Computed values

Within DFT-r2SCAN, a neutral Ni-site vacancy in Ni2Cu5Al (Pbam) (32-atom cell, μi = μi(pure element)) is found to have an energy of formation of 1.4 eV.

C14 YbOs2 was studied in HSE12, where its density of states N(E) averaged over approximately EF ± 0.4 eV equals 0.745 states/eV per atom.

Within WC, YScO4 (Cm) (remark: doubtful: it includes the strain energy of another functional's geometry) is found to have a formation energy from the elements of -3.0 eV/atom.

A neutral Ta-on-Nb antisite defect in TiTaNb (P3m1) (27-atom cell, μi = μi(pure element)) was studied in DFT-r2SCAN, where its energy of formation equals 0.1 eV.

Within HISS, Mg2CdO3 (Cc) is found to have a calculated Eg (direct) of 4.109 eV.

Within DFT-r2SCAN, Ba2Y2Ge2O(100) surface (I4/mmm) (11.6 Å thick layer) is found to have a mean NN distance of 2.740 Å, a slab thickness between the outermost nuclei of 9.470 Å and a shortest interatomic distance of 2.210 Å.

Nb4O5 (P42/nmc) was studied in AM05, where its density of states N(E) averaged over approximately EF ± 0.4 eV equals 0.318 states/eV per atom.

Within rVV10, TaB2(100) surface (I41/amd) (9.5 Å thick layer) is found to have a calculated band gap of 0.0 eV. As measured, bulk TaB2 (P6/mmm) has a band gap of 0 eV (metallic, no gap).

Ga2Al3N5 (Imm2) was studied in r2SCAN+rVV10, where its calculated maximum gap around the Fermi energy equals 3.602 eV and its calculated energy of the lowest unoccupied state relative to the highest occupied state equals 3.602 eV. As measured, Ga2Al3N5 (alloy, P63mc) has a band gap of 5.0 eV (film, 10 K, band-edge photoluminescence peak).

Within DFT-PBEsol, Fe3AlSi2 (P4/mmm) is found to have a stiffness matrix element C33 of 406.1 GPa, a stiffness matrix element C44 of 152.4 GPa, a ν_VRH of 0.248, a longitudinal sound velocity vl (polycrystalline) of 8.104 km s⁻¹, a polycrystalline transverse sound velocity of 4.694 km s⁻¹ and a Debye temperature from elastic wave velocities of 707.1 K.

Ca2SnTe3 (P-3m1) was studied in PET-OMAD-S (machine-learned potential), where its mean atomic volume equals 31 A^3/atom.

Within DFT-r2SCAN, Bi4MoWO12 (C2) is found to have a hole effective mass (harmonic mean over directions) of 3.144 m0 and a formation energy referenced to the Aea2 phases of Bi2WO6 and Bi2MoO6 of 1.865 meV atom⁻¹.

Ca3AuIn3Ge2 (P-62m) was studied in MS2 (remark: doubtful: it includes the strain energy of another functional's geometry), where its formation energy from the elements equals -0.6 eV/atom.

Within DFT-r2SCAN, SmZn2Al2 (I4/mmm) (remark: not the ground state) is found to have a density of states N(E) averaged over approximately EF ± 0.4 eV of 0.901 states/eV per atom, a spin polarization ratio near the Fermi energy of 62.98 % and a maximum atom-resolved spin moment of 5.602 μB.

Within DFT-r2SCAN, substitutional P on the As site in CuGeAsS (R3m) (P doping level: 6.25%) is found to have a unit-cell edge length a of 3.837 Å, a cell parameter along the c axis of 18.79 Å, an average bond length at the dopant site (4 nearest neighbors) of 2.351 Å and a change in average atomic volume of -0.414 %.

Ti2NbCo(110) surface (P4/mmm) (4.2 Å thick layer) was studied in DFT (LDA) (remark: doubtful: it includes the strain energy of another functional's geometry), where its specific surface energy equals 2.3 J/m2.

The (311) surface of α-Sn (Fd-3m) (9.9 Å film, hydrogen-capped) was studied in DFT (LDA), where its calculated Eg (direct) equals 0.583 eV. Experimentally, bulk Sn (α, Fd-3m) has a band gap of 0.0 eV (300 K).

A neutral Ru-on-Ni antisite defect in RuNi4Al5 (P4/m) (periodic cell with 30 atoms) was studied in AM05, where its density of states N(E) averaged over approximately EF ± 0.4 eV equals 0.439 states/eV per atom.

Within SevenNet-0 (machine-learned potential), B substituting for C (next to 3 Hf and 3 Nb) in HfTaNb2C4 (R3m) (1 in 16) is found to have a substitution energy of 0.5 eV.

Substitutional Nb on the Ta site (site 1 of 2) in triclinic BiTaO4 (1/4 substitution) was studied in DFT-PBEsol, where its substitution energy equals 0.7 eV.

Within DFT-PBEsol, substitutional Cu on the Pt site (site 2 of 3) in Pt5Al (C2/m) (1/30 substitution) is found to have a substitution energy of 0.1 eV.

Within MACE-MPA-0 (machine-learned potential), RbLi2YCl6 (R-3) is found to have a Hill-averaged shear modulus GH of 6.74 GPa, a VRH Young's modulus of 17.33 GPa, a stiffness matrix element C11 of 28.58 GPa, a stiffness matrix element C12 of 8.69 GPa, a stiffness matrix element C13 of 6.53 GPa and a stiffness matrix element C33 of 21.45 GPa.

Within GAM, Cu substituting for Ag in Au3Ag (Cmmm) (1 in 8) is found to have a density of states N(E) averaged over approximately EF ± 0.4 eV of 0.263 states/eV per atom.

hexagonal Pd2Ge (P-62m) was studied in WC (remark: doubtful: it includes the strain energy of another functional's geometry), where its formation energy from the elements equals -0.6 eV/atom.

Within DFT-r2SCAN, CaPtAl4(110) surface (Cmcm) (12.1 Å thick layer) is found to have a density of states N(E) averaged over approximately EF ± 0.2 eV of 0.335 states/eV per atom.

Within DFT-HSE06, Ba2CdSb2(100) surface (Cmc21) (4.9 Å thick layer) is found to have a specific surface energy of 0.5 J/m2.

Mo3S3SeTe2 (Cm) was studied in GW (G0W0@r2SCAN), where its calculated maximum gap around the Fermi energy equals 0.947 eV and its calculated energy of the lowest unoccupied state relative to the highest occupied state equals 0.947 eV.

The (010) surface of Sn4OF6 (P212121) (10.7 Å film) was studied in DFT-HSE06, where its CBM depth below vacuum equals 2.0 eV.

Within DFT-PBEsol, Sr2SiO4(100) surface (P21/m) (10.4 Å thick layer) is found to have a CBM depth below vacuum of 2.1 eV.

AuInBi(11-20) surface (P63mc) (9.0 Å thick layer) was studied in DFT-r2SCAN, where its mean NN distance equals 2.808 Å, its slab thickness between the outermost nuclei equals 5.832 Å and its shortest interatomic distance equals 2.781 Å.

A sheet of HfTiTe4 (P2/m) (1 layer) was studied in optB86b-vdW (remark: doubtful), where its density of states N(E) averaged over approximately EF ± 0.2 eV equals 0.331 states/eV per atom.

CaCo2As2(100) surface (P4/nmm) (8.1 Å thick layer) was studied in DFT (LDA), where its magnetic moment equals 0.0 Bohr magnetons per atom.